DFT results

Sb₃O₂ClF₄ in P-1 was studied in r²SCAN+rVV10, where its enthalpy of formation equals -1.98 eV per atom. KHfS₂ in R-3m (no spin) was studied in DFT-r2SCAN, where its enthalpy of formation equals -1.69 eV per atom. Within r²SCANh, mercuric sulfate in C2 is found to have an enthalpy of formation of -1.10 eV per atom. As measured, HgSO4 (Pmn21) has a formation enthalpy of -707.4 kJ/mol, or -1.222 eV/atom (powder, standard thermochemical table). V2Rh3Ir3 in R-3m was studied in DFT-r2SCAN, where its enthalpy of formation equals -0.48 eV per atom. Within r²SCAN+rVV10, NaAlS₂ in C2/c is found to have an enthalpy of formation of -1.42 eV per atom. SrAu2Zn2 in I4/mmm was studied in DFT-r2SCAN, where its enthalpy of formation equals -0.52 eV per atom. HfCS in P-3m1 was studied in r²SCAN+rVV10, where its enthalpy of formation equals -0.74 eV per atom. MgB4C2N2 in Pmc21 was studied in DFT-r2SCAN, where its enthalpy of formation equals -0.68 eV per atom. Within r²SCAN+rVV10, BaCrSiS₄ in I-4 is found to have an enthalpy of formation of -1.34 eV per atom. Ge₃O₄F₄ in P2₁/c was studied in r²SCAN+rVV10, where its enthalpy of formation equals -2.20 eV per atom. Within r²SCAN+rVV10, KNb(BO₃)₂ in R-3 is found to have an enthalpy of formation of -2.71 eV per atom. Sc₆Mg₂H₁₁ in R3m (no spin) was studied in DFT-r2SCAN, where its enthalpy of formation equals -0.63 eV per atom. CrRuF₈ in P-1 was studied in r²SCAN+rVV10, where its enthalpy of formation equals -2.32 eV per atom. Within r²SCAN+rVV10, Cs₂KScBr₆ in Fm-3m is found to have an enthalpy of formation of -2.04 eV per atom. Ba₂MnPoO₆ in Fm-3m was studied in r²SCAN+U, where its enthalpy of formation equals -2.27 eV per atom. TlBiO₂ in P2₁/m was studied in DFT-PBEsol, where its enthalpy of formation equals -0.99 eV per atom.